Ni$_{3}$Pd$_{3}$Pt in R$\bar{3}$
functional: r2SCAN meta-GGA
volume dependence of the magnetic moment, ∂ln m/∂ln V: 0.27
bulk modulus (K): 193 GPa

ZrV$_{2}$ in P6$_{3}$/mmc
functional: r2SCAN meta-GGA
volume dependence of the magnetic moment, ∂ln m/∂ln V: 3.44
bulk modulus (K): 109 GPa
observed: ZrV2 (Fd-3m): bulk modulus 135.1 GPa (resonant ultrasound spectroscopy)

CrTi3Te8 in R-3m
functional: r2SCAN+rVV10
volume dependence of the magnetic moment, ∂ln m/∂ln V: 0.19
bulk modulus (K): 25.4 GPa

CuPt$_{2}$F$_{12}$ in P$\bar{1}$
functional: r2SCAN+rVV10
volume dependence of the magnetic moment, ∂ln m/∂ln V: -0.01
bulk modulus (K): 36.8 GPa

Ba$_{2}$Ca$_{3}$Ag$_{2}$ in C2/m
functional: r2SCAN meta-GGA
volume dependence of the magnetic moment, ∂ln m/∂ln V: -0.24
bulk modulus (K): 18.8 GPa

Ca2Pt2O7 in Fd-3m
functional: r2SCAN meta-GGA
volume dependence of the magnetic moment, ∂ln m/∂ln V: 0.20
bulk modulus (K): 165 GPa

Zr$_{3}$Co$_{2}$RuGa$_{3}$ in P$\bar{6}$2m
functional: r2SCAN meta-GGA
volume dependence of the magnetic moment, ∂ln m/∂ln V: 2.91
bulk modulus (K): 150 GPa

Mn2Pt3Cu3 in Pmmm
functional: r2SCAN meta-GGA
volume dependence of the magnetic moment, ∂ln m/∂ln V: 0.37
bulk modulus (K): 180 GPa